[AM05] La2AuZnSi2 in P-6m2: calculated E_gap = 0.0 eV
[hybrid DFT (HSE06)] AgYSeS in #156, periodic 1/1 multilayer: calculated E_gap = 2.8 eV
[rVV10] AlCuCOCl4 in #2: calculated E_gap = 3.5 eV
[hybrid DFT (HSE06)] NaAlSe2 in C2, +2.4% uniaxial strain along [010], other dimensions held: calculated E_gap = 3.6 eV
[hybrid DFT (HSE06)] calcium copper oxide (CaCuO2) in #123, uniaxially strained by -2% along [100]: calculated E_gap = 0.0 eV [measured: unstrained CaCuO2 (P4/mmm): band gap = 1.5 eV]
[hybrid DFT (HSE06)] MoVSe2Te2 in #187 (remark: doubtful): calculated E_gap = 0.4 eV
[hybrid DFT (HSE06)] Cs2YScS4 in P-3m1: calculated E_gap = 2.9 eV
[HISS+SOC] francium gold sulfide (FrAuS) in #63: calculated E_gap = 2.8 eV
[DFT (LDA)] PtZr2S4Se2 in #156: calculated E_gap = 0.3 eV
[DFT (PBEsol)] PbB2Se4 in I422: calculated E_gap = 1.7 eV
[evGW0@r²SCAN] magnesium zinc sulfide (MgZn3S4) in #115: calculated E_gap = 4.1 eV [measured: Zn0.75Mg0.25S (alloy, P63mc): band gap = 3.95 eV (film, 300 K, optical transmission)]
[optB88-vdW] silver gold aluminum selenide (AgAuAl2Se4) in #82: calculated E_gap = 0.7 eV
[hybrid DFT (HSE06)] Y6MoO12 in R-3, +4.5% shear strain between [11-20] and [1-100]: calculated E_gap = 3.6 eV
[r²SCAN+SOC] Sn2Si2Ge in R3m: calculated E_gap = 0.0 eV
[HSEsol] zinc-blende HgTe: calculated E_gap = 0.0 eV [measured: band gap = 0.0 eV (zincblende, 298 K, zero-gap, direct)]
[r²SCAN+rVV10] As2STeSe in P2/m, on the lattice of Sb2STeSe (remark: doubtful: the gap is so narrow that the bands may be crossed or inverted): calculated E_gap = 0.1 eV
[hybrid DFT (HSE06)] LuY2La3Se3S3 in #8: calculated E_gap = 0.0 eV
[hybrid DFT (HSE06)] LaIn2BiTe4 in P2/m, +3.6% biaxial strain in the (001) plane: calculated E_gap = 0.0 eV
[hybrid DFT (HSE06)] Y-Ni-Cu compound YNiCu in #187: calculated E_gap = 0.0 eV
[HISS] Rb-In-Pb-Sn compound Rb2In2PbSn in #99, +1.8% [001]/[110] shear strain: calculated E_gap = 0.0 eV
[DFT (PBEsol)] TiSi2O6 in #162: calculated E_gap = 2.2 eV
[B1WC] spinel ZnGa2O4 in Fd-3m, -1.5% uniaxial strain along [110]: calculated E_gap = 4.1 eV
[GW (G₀W₀@PBEsol)] CsCl-type AlRu: calculated E_gap = 0.0 eV [measured: band gap = 0 eV (metallic, no gap)]
[DFT (r2SCAN)] lithium magnesium hydride (Li2MgH4) in #139: calculated E_gap = 2.9 eV